DFT results

Compound, Space group, Case, Theory, Remark, Result, measured
calciotantite (CaTa4O11), -, -, BLYP, -, high-frequency relative permittivity 5.13, -
iridium diselenide (IrSe2), Pnma, r2SCAN-optimized structure, "r²SCAN with independent particles and HSE06's gap, where absorption reaches 1 per μm", "by direct transitions alone, 0.42 eV above the indirect gap", "computed Eg,opt 1.11 eV", "optical gap = 1.0 eV (orthorhombic, polycrystal, p-type, approximate value)"
kagome-staircase nickel orthovanadate, -, -, vdW-DF-cx, -, G_iso 65.2 GPa; polycrystalline elastic modulus E 170 GPa; isotropic Poisson's ratio 0.302; elastic stiffness constant C11 225 GPa; elastic stiffness constant C12 101 GPa; elastic stiffness constant C13 96.1 GPa, -
Co3S4, Fd-3m, -, DFT (PBEsol), -, enthalpy of formation -0.57 eV/atom, "formation enthalpy = -359.2 kJ/mol, or -0.5318 eV/atom (298 K)"
alpha-GeSe, Pnma, -, HSEsol, -, mean atomic volume 22.5 Å³/atom, volume = 22.57 Å³/atom (diffraction)
GaV4S8, F-43m, -, HSE06+D3, -, a-axis length 9.650 Å, "a = 9.661 Å (300 K, X-ray powder diffraction)"
SrAuSi3, I4mm, -, BEEF-vdW, -, a-axis length 4.463 Å; lattice constant c 9.956 Å, "a = 4.409, c = 9.947 Å"
Zn2P2S6, C2/m, on the r2SCAN+rVV10 structure, an optimally tuned hybrid with spin-orbit coupling, -, computed direct band gap 4.00 eV, -
monazite-type strontium chromate, -, -, r²SCAN0, -, enthalpy of formation -2.26 eV/atom, formation enthalpy = -1435 kJ/mol (monoclinic)
tantalum (Ta), Im-3m, -, r²SCANh, -, net magnetization 0.00 μB per atom, -
chalcopyrite copper gallium sulfide, I-42d, -, BLYP, -, elastic stiffness constant C33 92.1 GPa; elastic stiffness constant C44 47.1 GPa; elastic stiffness constant C66 47.0 GPa, -
CdCl2-type cobalt chloride, -, -, r2SCAN meta-GGA, -, enthalpy of formation -1.02 eV/atom, formation enthalpy = -75.8 kcal/mol (298 K)
sodium peroxide (Na2O2), P-62m, -, HSE06 hybrid DFT, -, mean atomic volume 12.3 Å³/atom, volume = 12.40 Å³/atom (diffraction)
antigorite m = 17 (Mg48Si34O85(OH)62), -, -, DFT-LDA, -, G_iso 43.2 GPa; polycrystalline elastic modulus E 109 GPa; isotropic Poisson's ratio 0.260; elastic stiffness constant C11 121 GPa; elastic stiffness constant C12 23.4 GPa; elastic stiffness constant C13 24.6 GPa, -
orthorhombic zinc monoantimonide, Pbca, -, r²SCAN0, -, mean atomic volume 24.3 Å³/atom, volume = 24.41 Å³/atom (diffraction)
dolomite (calcium magnesium carbonate), -, -, DFT (PBE), -, G_iso 43.1 GPa; polycrystalline elastic modulus E 111 GPa; isotropic Poisson's ratio 0.288; elastic stiffness constant C11 188 GPa; elastic stiffness constant C12 63.9 GPa; elastic stiffness constant C13 53.0 GPa, "shear modulus = 45 GPa (dolomite, isotropic polycrystal average), Young's modulus = 116.6 GPa (dolomite), Poisson's ratio = 0.3 (dolomite), C11 = 205 GPa (dolomite, 298 K), C12 = 71 GPa (dolomite, 298 K), C13 = 57.4 GPa (ultrasonic)"